DFT results

Crystal; Symmetry; System; experiment; Theory; Cell volume per atom [A^3/atom]
VWN2; Pmm2; -; -; DFT-PBEsol; 9.3
C6Br4O6Ru2; C2/m; at 0.5 GPa; -; HSE06+D3(BJ); 18.7
TaNb2Sb3; Imm2; at 6 GPa; -; HSEsol; 19.6
rhombohedral BN; -; -; BN (F-43m): volume 5.91 Å³/atom (diffraction); rev-vdW-DF2; 8.9
RuO4; I-42m; at 1.5 GPa; -; vdW-DF3-opt2; 14.0
Cd4SSe2Te; R3m; -; -; PET-OMAD-S (machine-learned potential); 22.8
Al5P2As2Sb; Imm2; -; -; DFT (LDA); 22.5
Ga3Al2Sb5; C2; -; -; DFT-r2SCAN; 29.1
Rh3Au; Pm-3m; -; -; DFT-r2SCAN; 14.8
Pb2SnS2Te; P-3m1; +1.2% uniaxial deformation along [0001]; -; SCAN; 28.3
GdCuO2; P63/mmc; at 1.5 GPa; -; DFT-PBEsol; 15.5
GaIn3As2PSb; Cm; -; -; r2SCAN+rVV10; 27.5
B2 CoFe; Pm-3m; -; volume 11.66 Å³/atom (diffraction); MEAM (force field); 11.7
ZnAl3; P-6m2; -; -; DFT-HSE06; 16.3
4H-ZnS; -; under biaxial strain of +1.2% in the (0001) plane; unstrained ZnS (4-layer polytype, P63mc): volume 19.81 Å³/atom (diffraction); DFT-PBEsol; 19.6
Ca3SeC3; Cmmm; -; -; DFT-r2SCAN; 21.0